- Fe₃Co₂(0001) surface (R3̄m), 4.1 Å thin film: DFT-PBE vacuum work function 4.35 eV
- Hf3SSe4Te (P3m1), Sb substituting for Te, 1 in 4: vdW-DF-cx (remark: doubtful: it includes the strain energy of another functional's geometry) energy of substitution 1.28 eV
- BiSb3Se3Te3 (Cm), sheet, 1 layer: PBE+D3(BJ) formation energy per atom -0.13 eV atom⁻¹
- monoclinic GaTe (C2/m), sheet, 2 layers: DFT (LDA) ionisation energy 5.05 eV; vs experiment: GaTe (C2/m): ionisation energy = 4.95 eV
- KI (Fm-3m): PET-OMat-S (machine-learned potential) mean atomic volume 46.4 Å^3/atom; vs experiment: volume = 44.09 Å³/atom (diffraction)
- Ga₂AlSb₃ (P1): DFT-PBE cell length a 4.401 Å, unit cell dimension b 7.627 Å, unit cell dimension c 11.63 Å
- Mg₂CdO₃(101̄0) surface (P3̄m1), 5.3 Å thin film: revPBE vacuum work function 2.47 eV
- NaGe₂N₃(110) surface (Cmc2₁), 10.1 Å thin film: HSE06@PBE theoretical band gap E_g 3.13 eV
- Ta₃N₅(001) surface (Cmcm), 10.2 Å thin film: DFT-PBEsol mean nearest-neighbor separation 1.950 Å, vertical distance between the film's topmost and bottommost nuclei 9.024 Å, minimum nearest-neighbour distance 1.843 Å
- ZrTiS₃Se (P3m1), substitutional Sb on the S site (site 3 of 3), site fraction 1/12: r2SCAN+rVV10 (remark: doubtful) total magnetization of the cell 0.377 μ_B, maximum site-projected spin moment 0.054 μ_B
- Mo₂S₃Se (P2₁/m), sheet, N = 2 layers: rev-vdW-DF2 hole effective mass (harmonic mean over directions) 1.038 m₀
- zincblende InN(110) surface, 7.1 Å thin film: WC theoretical minimum direct energy gap 0.653 eV; vs experiment: bulk InN (zincblende, F-43m): band gap = 0.61 eV (direct)
- LaIrSi3 (I4mm): DFT-PBE (remark: doubtful: it includes the strain energy of another functional's geometry) formation energy per atom -0.79 eV atom⁻¹
- γ-InSe (R3m): DFT-HSE06 theoretical minimum direct energy gap 1.029 eV; vs experiment: smallest direct gap = 1.35 eV (rhombohedral)
- SrSnPb₂ (P4/mmm): DFT-PBE formation energy per atom -0.36 eV atom⁻¹
- fluorite-type BaF₂(111) surface, 14.5 Å thin film: DFT (LDA) ionisation energy 7.57 eV